DFT results

crystal  space group  system  observed  method  remark  result
rhombohedral CoCu5  R-3m  neutral cobalt-site vacancy (V_Co), supercell of 24 atoms  -  WC  -  N(E) within ~0.4 eV of E_F 0.702 states/eV per atom; spin polarisation near the Fermi level -52.71 %; net spin magnetisation per cell 4.873 μ_B; maximum atom-resolved spin moment 1.524 μ_B
CoAl  -  (110) film, about 8 Å thick, with B for the outermost Al  -  DFT (PBE)  -  calculated electronic band gap 0.00 eV
hexagonal TaNbCN  P-6  -  -  r2SCAN meta-GGA  -  cell parameter a 5.271 Å; c-axis lattice parameter 5.900 Å
TaIrSi  Pnma  Ga substituting for Si, 12.5% Ga  -  r2SCAN meta-GGA  -  N(E) within ~0.4 eV of E_F 0.311 states/eV per atom
Fe  Fm-3m  (111) surface, 5.9 Å film  -  DFT (PBE)  doubtful  N(E) within ~0.2 eV of E_F 1.644 states/eV per atom; spin polarisation near the Fermi level -26.30 %; maximum atom-resolved spin moment 1.227 μ_B
trigonal TiMo3Se3Te5  P3m1  bromine dopant on a selenium site (Br_Se) (site 3 of 3), substitution level 1/9  -  DFT-LDA  -  N(E) within ~0.4 eV of E_F 0.342 states/eV per atom
β-lithium orthophosphate  -  fluorine dopant on an oxygen site (F_O) (site 2 of 3), substitution level 1/16  -  DFT (PBEsol)  -  ΔE_sub 1.98 eV
rhombohedral W2CTa  R-3m  bismuth dopant on a tantalum site (Bi_Ta), substitution level 1/7  -  DFT (PBE)  doubtful: it includes the strain energy of another functional's geometry  ΔE_sub 2.27 eV
ordered Sb2Se1.5Te1.5  -  phosphorus dopant on a selenium site (P_Se) (site 3 of 3) in a sheet, substitution level 1/6  -  DFT-LDA  doubtful  ΔE_sub 1.43 eV
orthorhombic ordered Sb2Se1.5S1.5  Pmn2_1  2D form, thickness of 2 layers  -  PBE+D3  -  CBM depth below vacuum 4.22 eV
monoclinic YInSi2O7  C2  -  -  DFT (PBE)  -  average distance d_avg from In to the 6 nearest atoms 2.205 Å; average distance d_avg from Y to the 6 nearest atoms 2.285 Å
Si4GeC3  P-43m  neutral C vacancy, 32-atom cell, from the pure elements  -  DFT-LDA  doubtful: it includes the strain energy of another functional's geometry  energy of formation -0.84 eV
rhombohedral RhCo  R-3m  (11-20) face, 6.6 Å slab  -  DFT (PBE)  -  mean nearest-neighbour distance 2.497 Å; distance between the top and bottom atomic planes of the slab 5.176 Å; minimum nearest-neighbour distance 2.397 Å
L12 Fe3Ni  -  (111) face, 6.2 Å slab  -  DFT (PBEsol)  doubtful: it includes the strain energy of another functional's geometry  surface energy γ 2.52 J m-2
antifluorite dilithium sulfide  -  neutral hydrogen interstitial (H_i), supercell of 48 atoms  -  PBEsol+D3(BJ)  doubtful: differences from other cells or methods may come from unequal k-meshes, smearings or other settings  maximum atom-resolved spin moment 0.182 μ_B
alpha-PbO2-type SnO2  Pbcn  (001) surface, 5.3 Å film  SnO2 (Pbcn): band gap = 3.74 eV (film, optical transmission)  HSE06@PBE  -  calculated electronic band gap 2.39 eV
InGaAs2  P3m1  (11-20) surface, 8.3 Å film  -  HSE06 hybrid DFT  -  valence band maximum below the vacuum level 5.49 eV
trigonal SnGe2  P-3m1  (11-20) face, slab thickness 4.3 Å, H-passivated  -  DFT (PBE)  -  CBM depth below vacuum 3.45 eV
orthorhombic ThWB4  Cmmm  -  -  PET-OMat-S (machine-learned potential)  -  formation energy per atom -0.54 eV per atom
cubic PdAl2  Fm-3m  (111) face, 13.7 Å slab  -  PET-OMAD-S (machine-learned potential)  -  surface energy γ 1.15 J m-2
Ca2PbO4  Pbam  (010) surface, 9.9 Å film  -  HSE06@PBE  -  valence band maximum below the vacuum level 6.29 eV
Hf5Zr2N7  Immm  -  -  PET-OMat-S (machine-learned potential)  -  formation energy per atom -1.81 eV per atom
monoclinic ZrSnS4  P2/m  2D form, thickness of 2 layers  -  PBE+D3(BJ)  -  calculated electronic band gap 0.22 eV
monoclinic Ta3SbO10  Pm  titanium dopant on a tantalum site (Ti_Ta) (site 3 of 3), substitution level 1/6  -  DFT (PBEsol)  -  cell parameter a 5.438 Å; lattice parameter b 3.562 Å; c-axis lattice parameter 12.28 Å; doped-site bond distance d_avg, averaged over the 5 nearest neighbours 1.882 Å; per-atom volume change ΔV/V_0 2.462 %
trigonal Ga3P2Sb  P3m1  zinc dopant on a gallium site (Zn_Ga) (next to 4 P), Zn doping level: 16.7%  -  DFT-LDA  -  N(E) within ~0.4 eV of E_F 0.167 states/eV per atom
MgMnGe  P4/nmm  (100) surface, 5.8 Å film  -  RPBE  -  E_vac − E_F 3.98 eV
rhombohedral ordered Li3Sb0.5As0.5  R-3m  neutral lithium-site vacancy (V_Li) (next to 1 As, 4 Li and 3 Sb), vs. pure elements, 32 atoms/cell  -  r2SCAN meta-GGA  doubtful: it includes the strain energy of another functional's geometry  energy of formation 0.95 eV
trigonal Sn3PtSe8  P-3m1  neutral platinum on the tin site (Pt_Sn) (site 2 of 2), supercell of 36 atoms  -  rev-vdW-DF2  -  mean radial shift ⟨Δr⟩ of the defect's first neighbours (negative if inward) -0.207 Å; greatest distance moved by any host atom 0.207 Å
orthorhombic ordered Ge0.2Si0.8  Imma  -  Ge0.2Si0.8 (alloy, amorphous): optical gap = 1.62 eV (film, hydrogenated (a-Si1-xGex:H), glow discharge)  RPBE  -  calculated widest band gap in the vicinity of the Fermi level 0.518 eV; calculated energy separation between the highest filled and lowest empty states 0.518 eV
tetragonal SiGe2N4  I-42d  antimony dopant on a germanium site (Sb_Ge), substitution level 1/8  -  r2SCAN meta-GGA  -  net spin magnetisation per cell 0.925 μ_B; maximum atom-resolved spin moment 0.178 μ_B
CGeSi4  Imm2  (100) surface, 5.4 Å film  -  DFT (PBE)  doubtful: it includes the strain energy of another functional's geometry  surface energy γ 1.15 J m-2
In3P2As  P3m1  (11-20) surface, 6.3 Å film  -  DFT-LDA  -  mean nearest-neighbour distance 2.528 Å; distance between the top and bottom atomic planes of the slab 4.817 Å; minimum nearest-neighbour distance 2.494 Å